In4GaSb5 in Imm2, (100) surface, 6.8 Å film / WC / ionization potential: 4.52 eV
YAgTe2 in #113, (1 0 0) face, 10.4-Å-thick slab / DFT-LDA / ionization potential: 5.26 eV
rock-salt lead selenide in #225, (0 0 1) face, 15.3-Å-thick slab / HSE06@PBE / ionization potential: 4.63 eV
BPC2, film with its surfaces parallel to the (110) planes, film thickness ca. 11 Å, Miller indices {112} in the underlying tetragonal lattice, In substitution at the outermost B positions / HSE06@PBE / ionization potential: 4.91 eV
cubic Ag2O in Pn-3m, (111) surface, 10.9 Å film / HSE06+D3(BJ) / ionization potential: 5.54 eV
lautite (CuAsS), (0 1 0) face, 3.8-Å-thick slab / GGA-PBE / ionization potential: 5.04 eV
SnGeSi in #46, (1 0 0) face, H-capped slab of thickness 6.2 Å / GGA-PBEsol / ionization potential: 4.61 eV
PbSnSe2 in #129, (1 0 0) face, 6.5-Å-thick slab / SCAN / ionization potential: 4.69 eV
Sn2SiGeSe4S4, sheet / PBEsol+D3(BJ) / ionization potential: 5.96 eV
wurtzite boron phosphide, (11-20) face, 4.8-Å-thick slab / PBE+D4 / ionization potential: 5.88 eV
Al4Ga2TeSe5, atomically thin sheet / GGA-PBEsol (remark: doubtful) / ionization potential: 5.98 eV
Cd2STe in P3m1, (11-20) surface, 6.5 Å film / DFT-LDA / ionization potential: 5.82 eV
α-germanium monosulfide, atomically thin sheet, 2-layer slab / HSE06@PBE / ionization potential: 5.31 eV [observed: GeS (orthorhombic (GeS-type, Pnma)): ionisation energy = 5.7 eV (photoemission)]
Mg2CdZnO4 in Amm2, (010) surface, 8.0 Å film / PBE+D3 / ionization potential: 4.82 eV
α-germanium selenide, atomically thin sheet, 4-layer slab / DFT-LDA / ionization potential: 4.78 eV [observed: GeSe (orthorhombic layered, Pnma): ionisation energy = 5.48 eV (XPS)]
Al2AsP in #156, (11-20) face, 7.9-Å-thick slab / LAK / ionization potential: 6.00 eV